DFT results

According to HSE06, GaAl2BO6 (Pnma) has a calculated energy band gap of 6.36 eV.
At the r2SCAN+rVV10 level, CuCd(OH)Cl₂ (P-3m1) shows an atomic volume of 16.6 A^3/atom.
According to r²SCAN, Y2CSe (P63/mmc) has an atomic volume of 20.3 A^3/atom.
At the r²SCAN level, Tc₃₆C₁₇O (P-6m2) (spin-restricted) shows a calculated energy band gap of 0.00 eV.
At the PBEsol level, AlCr2N3 (P-3m1) (compare: mixture) shows a PBEsol equilibrium volume of 8.39 A^3/atom, an energy of formation ΔEf (GGA-PBEsol) of -0.833 eV atom⁻¹ and a largest magnetic moment on any atom in GGA-PBEsol of 1.95 μ_B.
According to rev-vdW-DF2, hafnium triselenide (Pbcn) has an interlayer sliding barrier of 0.19 meV Å⁻² and a barrier height for layer gliding (at the higher-barrier gap where there are two) of 0.19 meV Å⁻².
At the G0W0 with spin-orbit coupling level, LiBaZnInF6 (F-43m) shows a calculated energy band gap of 6.35 eV.
At the the study of adsorption in HSE06+D4 (starting from r2SCAN+rVV10's structures) level, the K₂Ag₈MnAl₅F₂₈ (001) surface (P4/m) (slab: large) (remark: on one of two sides that nearly tie) shows an E_ads of H₂O (HSE06+D4) of -0.86 eV.
At the r2SCAN+rVV10 level, Bi2MgO6 (P-31m) shows a calculated energy band gap of 0.87 eV. Experimentally, Bi2MgO6 (P42/mnm) has a band gap of 1.8 eV (powder, optical band gap).
According to r²SCAN, LaGdO3 (Pnma) has a ρ_calc of 7.24 g cm⁻³, an E_hull (compound itself excluded from the hull) of 36 meV/atom and a cohesive energy (E_coh) of 6.96 eV atom⁻¹.
At the r²SCAN level, Ba₈NiPt₇Si₈ (R3) shows a ρ_calc of 7.75 g cm⁻³, an E_hull (compound itself excluded from the hull) of 5 meV/atom, a cohesive energy (E_coh) of 5.09 eV atom⁻¹ and a D(EF) of 0.21 per eV per atom.
At the HSE06 level, AgTa₃V₂O₁₃ (P1) shows a calculated energy band gap of 3.67 eV.
At the r2SCAN+rVV10 level, OsPt₃Sb₃As₃Te₂ (P2₁) shows a heat of formation of -0.42 eV atom⁻¹.
At the r²SCAN level, ScCoGa (Pnma) shows a heat of formation of -0.44 eV atom⁻¹.
At the r2SCAN+rVV10 level, Pt2Se3S (P-3m1) shows an elastic shear modulus of 31 GPa and an elastic modulus (E) of 76 GPa.
According to r²SCAN, Ni₄Sn₃Sb₉ (Cm) has a calculated energy band gap of 0.00 eV.
At the r²SCAN level, the (221) surface of MgPt3 (Pm-3m) shows a work function of 4.66 eV.
According to r²SCAN, Sr₁₅LaTa₇TcO₂₄N₈ (P1) has a maximum magnetic moment on an individual atom of 1.52 μ_B, a magnetization of 0.00 T and an energy change from FM to the most stable non-FM ordering of -30 meV per magnetic atom.
According to r²SCAN, ZnAl4 (R-3m) has an atomic volume of 15.7 A^3/atom.
According to r²SCAN, the Pt₃AgSn₄ (110) surface (Cmce) has an E_surf of 0.85 J m⁻².
At the r2SCAN+rVV10 level, Mg2Hg8SeS9 (C2) shows a ρ_calc of 7.37 g cm⁻³, an E_hull (compound itself excluded from the hull) of 44 meV/atom and a cohesive energy (E_coh) of 2.49 eV atom⁻¹.
According to r2SCAN+rVV10, K2CaZrTe4 (P2/m) has a net magnetization of 0.00 Bohr magnetons per atom.
At the r²SCAN level, MnFe₅Al₂ (P-4m2) shows a K0 of 124 GPa.
According to HSE06, KNaGa₂O₄ (Pc) has a heat of formation of -1.90 eV atom⁻¹.